Calculated properties

| formula | space group | system | measured | functional | remark | result |
|---|---|---|---|---|---|---|
| CsTlSnCl6 | F-43m | - | - | r²SCAN | - | average volume per atom 29.9 Å3/atom |
| (010)-oriented SnSiGe$_2$ surface | Fmm2, No. 42 | d$_{slab}$ = 4.9 Å, hydrogen termination | - | PBE+D3 | doubtful: it includes the strain energy of another functional's geometry | surface energy referenced to the bulk and molecular H$_2$ 0.558 J/m² |
| In6Te2Se3S | Cm | sheet, 2 layers | - | PET-OMAD-S+D3(BJ) (machine-learned potential) | - | cleaving energy 0.46 J/m² |
| Cs$_2$AgYBr$_6$ | Fm$\bar{3}$m, No. 225 | neutral interstitial cesium, periodic cell with 30 atoms | - | GGA-PBEsol | - | largest atomic spin magnetic moment 0.114 Bohr magnetons |
| AlGaS$_3$ | R3c, No. 161 | - | - | GGA-PBEsol | - | average volume per atom 17.6 Å3/atom |
| ZrSnS$_4$ | P2/m, No. 10 | - | - | PET-MAD-S 1.6+D3(BJ) (machine-learned potential) | - | arithmetic mean of the Voigt and Reuss shear moduli 21.68 GPa; modulus of elasticity (Hill average) 54.00 GPa; Poisson's ratio (Voigt–Reuss–Hill average) 0.245 |
| MgHgSi2S5O | P1 | - | - | GGA-PBEsol | - | average volume per atom 17.3 Å3/atom |
| tantalum ditelluride | P6$_3$mc, No. 186 | - | - | PBE+D3(BJ) | - | electronic density of states near the Fermi level (within about 0.4 eV) 0.688 states/eV per atom |
| SiGe$_2$N$_4$ | P2$_1$/m, No. 11 | - | - | GGA-PBEsol | - | average volume per atom 11.7 Å3/atom |
| Sr2ScTaO6 | Fm-3m | - | - | GGA-PBEsol | - | average volume per atom 13.2 Å3/atom |
| (11$\bar{2}$0)-oriented Al$_3$PAs$_2$ surface | P3m1, No. 156 | 5.9 Å thick film | - | HSE03 | - | calculated direct gap E$_g$,dir 0.854 eV |
| Hf$_2$Ge | I4/mcm, No. 140 | neutral germanium monovacancy, 24-atom supercell, Hf-rich conditions | - | r²SCAN | doubtful: it includes the strain energy of another functional's geometry | formation energy E$_f$ 1.16 eV |
| (001)-oriented arsenopyrite-type RuSbTe surface | - | 6.1 Å thick film | - | GGA-PBEsol | - | avg. NN distance r$_{NN}$ 2.529 Å; extent of the slab's atomic coordinates along the surface normal 4.130 Å; shortest interatomic distance 2.507 Å |
| TiRuIrAl | P4mm | neutral Ti-on-Al antisite, 32-atom cell | - | PW91 | doubtful: the moment doesn't fit the electron count, so bands are partly filled on this k-mesh | calculated energy separation between the highest filled and lowest empty states 0.000 eV |
| (001)-oriented rock salt aluminum nitride surface | - | 8.1 Å thick film | AlN (P63mc): ionisation energy 9.5 eV (air-exposed epitaxial film, unchanged after sputter and anneal, synchrotron ARUPS) | HSE06@PBE | - | E$_{vac}$ − E$_{VBM}$ 5.65 eV |
| LuCu$_5$ | I$\bar{4}$m2, No. 119 | -2% biaxial strain in the (001) plane | - | GGA-PBE | - | electronic density of states near the Fermi level (within about 0.4 eV) 0.453 states/eV per atom |
| SnGe | P63mc | (11-20) surface, 6.5 Å film, hydrogen-capped | - | r²SCAN | - | E$_{vac}$ − E$_{VBM}$ 5.11 eV |
| 2H-gallium(II) sulfide | - | two-dimensional (2D) nanosheet, 1 ML | GaS (hexagonal layered, P63/mmc): optical gap 3.02 eV (few layers, film, 2 layers, UV-visible absorption spectroscopy) | DFT-LDA | - | calculated E$_{gap}$ 2.45 eV |
| Ge$_5$SiN$_8$ | I$\bar{4}$, No. 82 | neutral hydrogen interstitial defect, vs. pure elements, 28 atoms/cell | - | DFT-LDA | - | formation energy E$_f$ 1.71 eV |
| (010)-oriented Ca$_2$AgGa surface | Amm2, No. 38 | 8.2 Å thick film | - | PET-OMat-S (machine-learned potential) | - | surface formation energy 0.58 J/m² |
| (010)-oriented Al$_3$PAsSb surface | Imm2, No. 44 | 8.2 Å thick film | - | GGA-PBEsol | - | electron affinity (EA) 4.30 eV |
| MgB$_2$TiO$_6$ | R$\bar{3}$, No. 148 | silver dopant on a magnesium site, substitution level 1/4 | - | AM05 | - | net spin magnetisation per cell 1 Bohr magnetons; largest atomic spin magnetic moment 0.428 Bohr magnetons |
| W$_2$Ag | Fmmm, No. 69 | - | - | MACE-MPA-0 (machine-learned potential) | - | E$_{form}$ 0.43 eV per atom |
| Mg14SiGeN12 | I222 | - | - | GGA-PBE | - | CBM effective mass 0.20 m0 |
| Nb2W3C2N3 | P3m1 | O substituting for C (site 2 of 2), 1 in 8 | - | GGA-PBEsol | - | energy of substitution -1.37 eV |
| barium zirconate | I4/mcm, No. 140 | - | BaZrO3 (Pm-3m): band gap 5.02 eV (powder, diffuse reflectance) | PBE0@PBE | - | calculated E$_{gap}$ 5.75 eV |
| Cs$_2$PbSnCl$_6$ | P4/mmm, No. 123 | - | - | GGA-PBE | - | lattice constant a 5.682 Å; lattice parameter c 11.35 Å; ρ$_{calc}$ 3.644 g/cc; avg. NN distance r$_{NN}$ 3.057 Å; mean separation ⟨d⟩ between chlorine and its 2 closest neighbors 2.840 Å |
| (100)-oriented body-centered tetragonal indium surface | - | 5.0 Å thick film | - | DFT-LDA | doubtful | electronic density of states near the Fermi level (within about 0.2 eV) 0.563 states/eV per atom |
| Zr$_3$TiO$_8$ | I$\bar{4}$2m, No. 121 | - | - | HSE | - | calculated largest gap near E$_F$ 5.064 eV; calculated energy separation between the highest filled and lowest empty states 5.064 eV |
| Mg2Zn3O5 | Cm | Li substituting for Zn (site 3 of 3), 1 in 9 | Zn0.6Mg0.4O (alloy, wurtzite, P63mc): optical gap 4.35 eV (film, 298 K, direct-gap plot, excitonic edge, barrier layer, optical transmittance) | GGA-PBEsol | doubtful: it relaxed to a cell whose proportions differ from the given one's by over 8% | calculated largest gap near E$_F$ 1.636 eV; calculated energy separation between the highest filled and lowest empty states 0.000 eV |
| (11$\bar{2}$0)-oriented Al$_2$PAs surface | P3m1, No. 156 | 4.0 Å thick film | - | GGA-PBEsol | - | E$_{vac}$ − E$_{VBM}$ 5.85 eV |
| vanadium tetrafluoride | - | oxygen dopant on a fluorine site (1-fold site) in a sheet, 6.25% O doping | - | PW91 | - | electron affinity (EA) 7.13 eV |